Simulation summary

At the MACE-MPA-0 (machine-learned potential) level, LaAg$_2$Au$_2$In (space group Imm2, No. 44) shows a volume per atom of 21.6 A^3/atom.

According to PBEsol, KCaCO3F (space group P-6m2) has a volume per atom of 14.2 A^3/atom. As measured, it has a volume of 14.34 Å³/atom (295 K, diffraction).

At the PBEsol level, In$_2$GaN$_2$As (space group P3m1, No. 156) shows a volume per atom of 17.5 A^3/atom.

At the optB88-vdW level, Sr2CoCu (space group R3m) shows a volume per atom of 28.2 A^3/atom.

According to r2SCAN, LuTaN2O (space group Pmc21) has a volume per atom of 12.4 A^3/atom.

According to PBEsol, Sr$_3$MgO$_4$ (space group Cmmm, No. 65) has a volume per atom of 15.1 A^3/atom.

At the optB88-vdW level, ZrFe5 (space group F-43m) (at 5 GPa) shows a volume per atom of 12.7 A^3/atom.

At the r2SCAN level, tetragonal yttrium disilicide (-3% uniaxial strain parallel to [100]) shows a volume per atom of 19.1 A^3/atom. In the lab, unstrained YSi2 (P6/mmm) shows a volume of 17.71 Å³/atom (diffraction).

According to LC-ωPBE+SOC, In$_2$Al$_5$Sb$_4$As$_3$ (space group R3m, No. 160) (at 1 GPa) has a volume per atom of 26.5 A^3/atom.

At the rigid-ion Morse (force field) level, anatase-type zirconia ((110) biaxial strain, ε = +1.2%) shows a volume per atom of 14.4 A^3/atom. As measured, unstrained ZrO2 (P21/c) has a volume of 11.74 Å³/atom (diffraction).

According to HSE06, InCdF$_3$ (space group Pm$\bar{3}$m, No. 221) has a volume per atom of 17.7 A^3/atom.

According to r2SCAN, Heusler ScPd2Sn (space group Fm-3m) has a volume per atom of 17.5 A^3/atom. Measurements on ScPd2Sn (Fm-3m) find a volume of 17.19 Å³/atom (diffraction).